Calculated properties

- monoclinic C$_{22}$H$_{18}$N$_{2}$O$_{2}$S$_{4}$ (P2$_{1}$/c), at p = 2 GPa: r2SCAN+D3(BJ) cell volume per atom 10 Å3/atom; vs lab value: C22H18N2O2S4 (P21/c) at ambient pressure: volume = 11.51 Å³/atom (298 K, diffraction)
- tetragonal Al$_{3}$Co$_{4}$Ti (I4/mmm), at p = 9 GPa: PBEsol electronic DOS in a window of about ±0.2 eV centered on the Fermi energy 0.728 states/eV per atom, spin polarization P close to the Fermi level 17.32 %, largest single-site spin moment (m$_{max}$) 0.118 μ_B
- SrMg2P2 (I4/mmm), on the lattice of BaMg2P2: B3PW91 theoretical E$_{g}$^dir 2.498 eV
- tetragonal lithium gallium selenide (LiGaSe$_{2}$) (P$\bar{4}$m2): r2SCAN+D4 (remark: doubtful) m$_{h}$* (harmonic average over directions) 0.519 m_0
- orthorhombic InAg$_{6}$Cu$_{2}$ (Immm): SOGGA11 electronic DOS in a window of about ±0.2 eV centered on the Fermi energy 0.325 states/eV per atom
- A15 PdV$_{3}$, +1.5% uniaxial strain parallel to [111]: MEAM (force field) cell volume per atom 14 Å3/atom; vs lab value: unstrained PdV3 (Pm-3n): volume = 14.07 Å³/atom (diffraction)
- tetragonal CClN (I4mm), at p = 6 GPa: vdW-DF3-opt2 cell volume per atom 17 Å3/atom; vs lab value: CClN (Pmmn) at ambient pressure: volume = 21.63 Å³/atom (diffraction)
- monoclinic Cu$_{2}$AgPt (P2/m): MACE-MPA-0 (machine-learned potential) (remark: without LO-TO splitting) highest phonon wavenumber at q = 0 (without LO–TO splitting) 218 1/cm